compound & space group & case & lab value & method & remark & result \\
\hline
Al2Ta3 & P4/mbm & - & - & HISS+SOC & - & calculated band gap 0.00 eV \\
TaAs & I41md & under +4.5% shear between [001] and [110] & - & LDA & - & calculated band gap 0.00 eV \\
VNb3Ta2C3 & P3m1 & - & - & r2SCAN & - & formation energy from the elements -0.62 eV per atom \\
Ga3In4P2As5 & R3m & - & - & r2SCAN & - & a-axis length 4.140 Å; c lattice constant 71.47 Å; mass density 5.188 g cm⁻³; mean nearest-neighbour distance 2.503 Å \\
pyrite-type RuS2 & Pa-3 & pressure: 3 GPa & - & PET-OMAD-S (machine-learned potential) & - & bulk modulus 191 GPa \\
AuK4RbSb2 & R-3m & - & - & MS1 & - & V/N 38.5 Å^3/atom \\
SnZnCo2 & Fm-3m & - & - & r2SCAN & - & total magnetic moment per atom 0.30 μB per atom \\
Co3Ru3MoTa & P4mm & - & - & r2SCAN & - & phonon contribution to the basal-plane electrical resistivity at 300 K 13.62 micro-ohm cm; c-axis electron-phonon resistivity at 300 K 23.19 micro-ohm cm; λep 0.312; mean free path le of conduction electrons at 300 K 7.383 nm \\
Heusler GaCo2Fe & - & under uniaxial strain of -0.75% in the [111] direction & - & r2SCAN & without LO-TO splitting & highest Γ-point phonon frequency 276 cm^-1 \\
CuI & C2/m & - & CuI (F-43m): volume = 29.08 Å³/atom (diffraction) & r2SCAN+D3(BJ) & - & V/N 29.8 Å^3/atom \\
IrRuHfY & I4/mmm & - & - & HSE06 & - & formation energy from the elements -0.93 eV per atom \\
Zn4NiY & P-6m2 & - & - & MACE-MPA-0 (machine-learned potential) & - & bulk modulus 91 GPa \\
Cu2LuLaO4 & P-3m1 & - & - & PBEsol & - & shear modulus (VRH average) 27.77 GPa; VRH Young's modulus 77.31 GPa; elastic constant C11 167.1 GPa; elastic constant C12 73.10 GPa; elastic constant C13 93.39 GPa \\
Zr3S3Se2Te & P3m1 & - & - & LDA & - & mean density of states in a window of roughly ±0.2 eV centred on EF 0.195 states/eV per atom; shear modulus (VRH average) 26.01 GPa; VRH Young's modulus 63.76 GPa; elastic constant C11 116.7 GPa; elastic constant C12 24.39 GPa; elastic constant C13 12.56 GPa \\
SrYIr4 & F-43m & - & - & PET-MAD-S 1.6 (machine-learned potential) & - & polycrystalline longitudinal sound velocity 4.115 km s⁻¹; transverse wave speed cT in a polycrystalline solid 1.966 km s⁻¹; Debye temperature ΘD from the average sound velocity 249.3 K \\
ordered Hg0.25Zn0.75S & Amm2 & - & - & r2SCAN & - & V/N 21.1 Å^3/atom \\
HfCl2IBr & Pc & - & - & rVV10 & - & V/N 32.3 Å^3/atom \\
Zr2MgGe & P4/mmm & - & - & r2SCAN & - & calculated band gap 0.00 eV \\
Cd2OSe & P3m1 & at 1 GPa & - & LDA & without LO-TO splitting & highest Γ-point phonon frequency 431 cm^-1 \\
Pb2Si & Imma & - & - & MACE-MPA-0 (machine-learned potential) & without LO-TO splitting & highest Γ-point phonon frequency 441 cm^-1 \\
Al2B2N2SbAs & Cm & - & - & HISS & - & V/N 13.1 Å^3/atom \\
gamma-Mg2GeO4 & - & pressure: 3 GPa & Mg2GeO4 (spinel, Fd-3m): optical gap = 5.1 eV (film, spectroscopic ellipsometry) & optB88-vdW & - & calculated band gap 3.23 eV \\
ordered Hf0.5Ti0.5GeO4 & Cmm2 & - & - & PBEsol & - & calculated minimum direct band gap 1.818 eV \\
ordered CdSe0.125Te0.875 & P-4m2 & - & - & r2SCAN+D3(BJ)-ATM & - & V/N 33.9 Å^3/atom \\
θ-Al2O3 & C2/m & - & Al2O3 (α, R-3c): band gap = 8.8 eV (direct) & PBEsol & - & calculated minimum direct band gap 4.831 eV \\
Ir7NiTa4 & C2/m & (001) in-plane biaxial strain of -2% & - & r2SCAN & - & mean density of states in a window of roughly ±0.4 eV centred on EF 0.531 states/eV per atom; E_strain 20.62 meV per atom; direction-averaged in-plane stress σip (positive for tension) -11.55 GPa \\
SnBaTe & P-6m2 & - & - & r2SCAN & - & (ρλ)_ab 21.55 10⁻¹⁶ Ω m²; ρλ along the c-axis 17.65 10⁻¹⁶ Ω m² \\
HgAg2GeS2Te2 & C2 & - & - & MACE-MPA-0 (machine-learned potential) & - & V/N 28.3 Å^3/atom \\
ZrPbO3 & Imma & - & ZrPbO3 (Pbam): volume = 14.27 Å³/atom (100 K, diffraction) & PBEsol & - & V/N 13.9 Å^3/atom \\
SnCu2Ti & P4/mmm & same cell size and shape as TiCu2Ge & - & OFR2 & - & mean density of states in a window of roughly ±0.2 eV centred on EF 0.633 states/eV per atom; mean magnitude of the group velocity on the Fermi surface 3.459 10⁵ m/s \\
AlNbO4 & F-43m & - & - & PBEsol & - & bulk modulus 96 GPa \\
Zr2Si2TeSe & P4mm & -1% biaxial strain in the (110) plane & - & r2SCAN & - & V/N 20.6 Å^3/atom \\